Simulation summary

Pt2GeSi in Pmma by DFT (r2SCAN) => a-axis length 4.950 Å, unit-cell edge length b 4.955 Å, length of lattice vector c 4.991 Å, D_calc 13.32 g cm⁻³, nearest-neighbor distance averaged over all atoms 2.465 Å, shortest Ge–neighbor distance in the first coordination shell 2.464 Å
silver metagermanate in Cmc21 by DFT (PBE) => atomic volume 15.1 Å³/atom
Fe4HfSc in F-43m, +3% biaxial strain in the (110) plane, other dimensions held by PET-OMat-S (machine-learned potential) => ΔE vs. the undeformed cell 24.47 meV per atom, mean biaxial stress (tension positive) 9.540 GPa
rock-salt thallium(I) bromide, -1.2% uniaxial strain along [001] by PET-OMAD-S (machine-learned potential) => ΔE vs. the undeformed cell 0.770 meV per atom, σ (uniaxial, tension positive) -0.608 GPa
HgLiNaTe2 in P-4m2 by PET-OMAD-S (machine-learned potential) => enthalpy of formation -0.52 eV per atom
lutetium chromite in R-3, on the lattice of LaCrO3 by hybrid DFT (HSE06) => calculated smallest valence-to-conduction band gap at the same k-point 3.664 eV, maximum local spin moment 2.885 Bohr magnetons [measured: unstrained LuCrO3 (orthorhombic perovskite (GdFeO3 type), Pnma): ordered moment = 2.76 μB (for Cr, 1.5 K, neutron powder diffraction)]
ScTiGa2O6 in R3 by DFT (PBEsol) => enthalpy of formation -2.55 eV per atom
TiWN2 in R-3m, at 3 GPa by DFT (PBE) => a-axis length 2.997 Å, length of lattice vector c 15.11 Å, D_calc 11.01 g cm⁻³, nearest-neighbor distance averaged over all atoms 2.124 Å, shortest Ti–neighbor distance in the first coordination shell 2.107 Å, first-shell Ti bond distance (max.) 2.107 Å
4H-zinc sulphide, started as P63mc by DFT (PBE) (remark: without LO-TO splitting) => maximum zone-center phonon frequency (no LO-TO splitting) 324 cm-1 [measured: ZnS (F-43m): highest zone-centre phonon = 278 cm⁻¹ (at 16 K, by Raman scattering)]
rock-salt SnS in Fm-3m, on the lattice of PbS by DFT (PBE) => bulk modulus K 38 GPa [measured: SnS (Pnma): bulk modulus = 36.6 GPa (synchrotron powder XRD under pressure)]
WMoSe4 in P-6m2, +2% biaxial strain in the (0001) plane, other dimensions held by DFT (LDA) => harmonic mean of the directional hole effective masses 0.805 m_e
AlCo2W in P4/mmm, on the lattice of NbCo2Al by MACE-MPA-0 (machine-learned potential) (remark: without LO-TO splitting) => maximum zone-center phonon frequency (no LO-TO splitting) 267 cm-1
HgO in P63mc by PET-OMAD-S (machine-learned potential) (remark: doubtful: it relaxed to a cell whose proportions differ from the given one's by over 8%) => atomic volume 16.6 Å³/atom [measured: HgO (Imm2): volume = 16.13 Å³/atom (diffraction)]
Zn4Ni3Cu in I4/mmm, -0.8% biaxial strain in the (001) plane by PET-OMat-S (machine-learned potential) => ΔE vs. the undeformed cell 0.471 meV per atom, mean biaxial stress (tension positive) -0.798 GPa
AlGaNAs in R3m by TPSS => DOS within ~0.2 eV of EF 0.141 states/eV per atom
FeTiO3 in Cmcm by SevenNet-l3i5 (machine-learned potential) => atomic volume 10.1 Å³/atom [measured: FeTiO3 (R-3): volume = 10.53 Å³/atom (diffraction)]